Simulation summary

1. ZrRuFeSn [F-43m], +1.6% uniaxial strain along [110]: r2SCAN meta-GGA density 9.517 g/cm³, mean distance to the nearest neighbour 2.730 Å, shortest distance from Ru to its first shell of neighbours 2.733 Å, longest distance from Ru to its first shell of neighbours 2.767 Å, mean transverse strain -0.399 %
2. ordered Rb₂KAu₂Br₀.₅Cl₀.₅ [#44]: r2SCAN meta-GGA density 5.598 g/cm³, mean distance to the nearest neighbour 3.449 Å, lattice constant a 5.666 Å, lattice constant b 5.689 Å, lattice constant c 24.36 Å, mean distance from Rb to its 8 nearest neighbours 3.499 Å
3. In2B2P3As [P-4m2]: r2SCAN meta-GGA density 4.735 g/cm³, mean distance to the nearest neighbour 2.248 Å, lattice constant a 3.623 Å, lattice constant c 11.20 Å, mean distance from the B site to its 4 nearest neighbours 2.097 Å
4. AlCuNb [#194]: r2SCAN meta-GGA density 6.771 g/cm³, mean distance to the nearest neighbour 2.562 Å, lattice constant a 4.199 Å, lattice constant c 5.892 Å, mean distance from the Nb site to its 14 nearest neighbours 2.852 Å
5. TlCu3O2 [P-3m1]: HSE06 hybrid DFT density 6.614 g/cm³, mean distance to the nearest neighbour 2.079 Å, lattice constant a 5.433 Å, mean distance from the Tl site to its 18 nearest neighbours 3.403 Å
6. Be₄NaAs₃ [#123]: r2SCAN meta-GGA density 3.599 g/cm³, mean distance to the nearest neighbour 2.395 Å, lattice constant a 3.726 Å, lattice constant c 9.434 Å, mean distance from the Na site to its 20 nearest neighbours 3.557 Å
7. MnCo5Pt2 [I4/mmm]: GGA-PBEsol density 12.92 g/cm³, mean distance to the nearest neighbour 2.557 Å, lattice constant a 5.113 Å, lattice constant c 7.272 Å, mean distance from Co to its 12 nearest neighbours 2.561 Å, mean distance from Mn to its 12 nearest neighbours 2.561 Å
8. Cu3SbTe4 [I-42m]: r2SCAN meta-GGA density 6.121 g/cm³, mean distance to the nearest neighbour 2.596 Å, lattice constant a 6.077 Å, lattice constant c 12.09 Å, mean distance from the Te site to its 4 nearest neighbours 2.633 Å
9. GeSO [#8]: r²SCAN+rVV10 density 4.310 g/cm³, mean distance to the nearest neighbour 2.062 Å, lattice constant a 22.22 Å, lattice constant b 3.174 Å, lattice constant c 5.283 Å, β of the conventional cell 93.14 °
10. PbTiZn₂O₆ [#146]: HSE06 hybrid DFT density 7.168 g/cm³, mean distance to the nearest neighbour 1.961 Å, lattice constant a 5.251 Å, lattice constant c 14.02 Å, mean distance from the Pb site to its 6 nearest neighbours 2.167 Å
11. ordered Na₀.₅Li₀.₅CsS [#12]: GGA-PBEsol density 3.087 g/cm³, mean distance to the nearest neighbour 2.699 Å, lattice constant a 8.194 Å, lattice constant b 6.888 Å, lattice constant c 6.876 Å, β of the conventional cell 93.81 °
12. PbSnCd₂PSb₃ [#1]: r2SCAN meta-GGA density 5.929 g/cm³, mean distance to the nearest neighbour 2.677 Å, lattice constant a 6.407 Å, lattice constant b 6.474 Å, lattice constant c 7.807 Å, mean distance from Sn to its 4 nearest neighbours 2.762 Å
13. BePb3S4 [I-42m]: HSE06 hybrid DFT density 5.467 g/cm³, mean distance to the nearest neighbour 2.419 Å, lattice constant a 6.197 Å, lattice constant c 12.00 Å, mean distance from the Pb site to its 4 nearest neighbours 2.863 Å
14. BaIn2Se2Te2 [Cccm]: r2SCAN meta-GGA density 5.160 g/cm³, mean distance to the nearest neighbour 2.799 Å, lattice constant a 7.041 Å, lattice constant b 11.85 Å, lattice constant c 12.04 Å, mean distance from In to its 4 nearest neighbours 2.718 Å
15. ZnNb₃ [#221]: r2SCAN meta-GGA density 8.403 g/cm³, mean distance to the nearest neighbour 2.886 Å, lattice constant a 4.082 Å, mean distance from the Nb site to its 12 nearest neighbours 2.886 Å
16. GaAg₃Sr [#107]: GGA-PBEsol density 7.268 g/cm³, mean distance to the nearest neighbour 2.711 Å, lattice constant a 4.679 Å, lattice constant c 10.04 Å, mean distance from the Sr site to its 18 nearest neighbours 3.517 Å
17. AuMnHf₂ [#123]: r2SCAN meta-GGA density 14.46 g/cm³, mean distance to the nearest neighbour 2.785 Å, lattice constant a 3.219 Å, mean distance from the Mn site to its 8 nearest neighbours 2.734 Å
18. ordered AlSe₀.₂₅S₀.₇₅ [#8]: r²SCAN+D3(BJ) density 2.598 g/cm³, mean distance to the nearest neighbour 2.328 Å, lattice constant a 16.13 Å, lattice constant b 3.616 Å, lattice constant c 6.257 Å, β of the conventional cell 97.38 °
19. ScCuSn [P63mc]: r2SCAN meta-GGA density 6.593 g/cm³, mean distance to the nearest neighbour 2.675 Å, lattice constant a 4.379 Å, lattice constant c 6.893 Å, mean distance from the Cu site to its 7 nearest neighbours 2.703 Å [measured: a = 4.388, c = 6.83 Å (powder and single-crystal XRD)]
20. BaSrO2 [P4/mmm]: HSE06 hybrid DFT density 5.536 g/cm³, mean distance to the nearest neighbour 2.679 Å, lattice constant a 3.793 Å, lattice constant c 5.358 Å, mean distance from the Ba site to its 6 nearest neighbours 2.681 Å
21. TiCu₂Na₂Te₄ [#12]: r2SCAN meta-GGA density 5.451 g/cm³, mean distance to the nearest neighbour 2.760 Å, lattice constant a 15.21 Å, lattice constant b 4.028 Å, lattice constant c 7.899 Å, β of the conventional cell 113.0 °
22. MgSc2Ag [Fm-3m]: r2SCAN meta-GGA density 4.329 g/cm³, mean distance to the nearest neighbour 3.024 Å, lattice constant a 6.985 Å, mean distance from the Sc site to its 8 nearest neighbours 3.024 Å
23. Pb₃Nb₂TiMg₆ [#12]: r2SCAN meta-GGA density 6.788 g/cm³, mean distance to the nearest neighbour 3.020 Å, lattice constant a 10.71 Å, lattice constant b 6.078 Å, lattice constant c 7.529 Å, β of the conventional cell 91.13 °
24. Ti₂MgO₄ [#227], -1% uniaxial strain along [001]: r2SCAN meta-GGA density 4.056 g/cm³, mean distance to the nearest neighbour 1.976 Å, shortest distance from O to its first shell of neighbours 1.950 Å, longest distance from O to its first shell of neighbours 2.046 Å, mean transverse strain 0.381 % [measured: unstrained Ti2MgO4 (spinel, Fd-3m): density 4.05 g/cm³ (pycnometry)]
25. Ba2InPO6 [Fm-3m], +1.5% biaxial strain in the (001) plane: HSE06 hybrid DFT density 6.893 g/cm³, mean distance to the nearest neighbour 2.003 Å, shortest distance from Ba to its first shell of neighbours 2.799 Å, longest distance from Ba to its first shell of neighbours 2.835 Å, strain normal to the (001) plane -1.260 %
26. InTeS [Cmcm], at 4.5 GPa: GGA-PBEsol density 6.434 g/cm³, change in volume -7.915 %
27. AuInSb₂ [#115]: r2SCAN meta-GGA density 7.269 g/cm³, mean distance to the nearest neighbour 2.725 Å, lattice constant a 4.719 Å, lattice constant c 11.40 Å, mean distance from the Au site to its 4 nearest neighbours 2.662 Å
28. ordered Hg₀.₂₅Cd₀.₇₅S₀.₇₅Te₀.₂₅ [#160]: r2SCAN meta-GGA density 5.699 g/cm³, mean distance to the nearest neighbour 2.582 Å, lattice constant a 4.276 Å, lattice constant c 42.05 Å, mean distance from the Cd site to its 4 nearest neighbours 2.599 Å
29. W2CuNi [Pmm2]: r2SCAN meta-GGA density 15.18 g/cm³, mean distance to the nearest neighbour 2.603 Å, lattice constant a 2.649 Å, lattice constant b 4.312 Å, lattice constant c 4.693 Å, mean distance from the Cu site to its 12 nearest neighbours 2.659 Å
30. RuGe₂ [#140]: r2SCAN meta-GGA density 8.791 g/cm³, mean distance to the nearest neighbour 2.542 Å, lattice constant a 5.797 Å, lattice constant c 5.538 Å, mean distance from the Ge site to its 15 nearest neighbours 2.992 Å
31. ordered InPSTe₂.₅Se₀.₅ [#1]: r2SCAN meta-GGA density 4.532 g/cm³, mean distance to the nearest neighbour 2.329 Å, lattice constant a 6.650 Å, lattice constant b 6.794 Å, lattice constant c 8.766 Å, mean distance from Se to its nearest neighbour 2.241 Å
32. Y3HfO [Pm-3m]: r2SCAN meta-GGA density 6.813 g/cm³, mean distance to the nearest neighbour 2.613 Å, lattice constant a 4.826 Å, mean distance from the Hf site to its 12 nearest neighbours 3.413 Å